Simulation summary

Calculations on InN (indium nitride) (+1.5% uniaxial strain along [0001]) with DFT-PBE yield an average transverse strain of -0.371 %.
With PET-MAD-S 1.6 (machine-learned potential), we obtain for tetragonal GePb3 (P-4m2) a formation energy of 0.22 eV per atom.
Calculations on tetragonal Al9Ti2W (P4/mmm) with DFT-PBEsol yield a cell volume per atom of 15.3 Å³/atom.
With DFT-r2SCAN, we obtain for rock salt barium selenide (+2.4% biaxial strain in the (001) plane) a strain energy per atom of 11.22 meV per atom and a mean in-plane stress σ_∥ (positive = tensile) of 2.005 GPa.
With DFT-PBEsol, we obtain for Ba2ZrTiO6 (P4mm) (-3% biaxial strain in the (110) plane) a strain energy per atom of 25.23 meV per atom and a mean in-plane stress σ_∥ (positive = tensile) of -10.61 GPa.
With DFT (LDA), we obtain for tetragonal CdO2Zn (P4/mmm) (+1.2% biaxial strain in the (100) plane) (remark: without LO-TO splitting) a highest-frequency Γ mode without LO–TO splitting of 479 1/cm.
Calculations on γ-copper(I) bromide (+1.6% uniaxial strain along [110]) with BLYP yield a cell volume per atom of 26.2 Å³/atom. Measurements on unstrained CuBr (F-43m) find a volume of 23.09 Å³/atom (diffraction).
With DFT-PBEsol, we obtain for rhombohedral BaCdCl2F2 (R-3m) a lowest zone-centre optic mode frequency (negative when imaginary) of -140.5 1/cm.